CsLuS2 in P63/mmc
functional: r²SCAN
volume: 27.8 Å³/atom

SrRh2B2N in I4/mmm
functional: optPBE-vdW
volume: 12.9 Å³/atom

Ta3Co in P4/mmm
functional: PBEsol
volume: 15.8 Å³/atom

Sc2HfN in Immm
functional: r²SCAN
volume: 18.1 Å³/atom

YPd5Ge in P4/mmm
functional: PBEsol
volume: 16.4 Å³/atom

VInAsF6 in P3
functional: r²SCAN
remark: doubtful: two programs disagree under PBEsol
volume: 20.0 Å³/atom

Ni3Sn4 in C2/m, external pressure of 5 GPa
functional: LDA
volume: 16.3 Å³/atom
experimental value: Ni3Sn4 (C2/m) at ambient pressure: volume = 17.86 Å³/atom (diffraction)

MoPAs in Cmc21
functional: PBEsol
volume: 15.4 Å³/atom

LuInW2O8 in P-3m1
functional: PBEsol
volume: 18.7 Å³/atom

TiSnS2Se2 in P1
functional: vdW-DF3-opt2
volume: 22.9 Å³/atom

In2Al2N3As in Cmm2, external pressure of 1.5 GPa
functional: HSE12
volume: 15.0 Å³/atom

Sc3RhZn2 in P4/mmm
functional: HISS+SOC
volume: 17.9 Å³/atom